Mo2Ge3 in C2/m, monoclinic, (001) slab, 8.0-Å-thick slab by r2SCAN -> mean NN distance 2.562 Å, geometric slab thickness excluding atomic radii 6.724 Å, shortest interatomic distance 2.497 Å
CaF2 in Fm-3m, Mg substituting for Ca, 1 in 16 by HSE06 -> calculated largest energy gap near the Fermi level 9.201 eV, calculated ε(lowest unoccupied) − ε(highest occupied) 9.201 eV [observed: undoped CaF2 (Fm-3m): optical gap 11.2 eV (VUV reflectance)]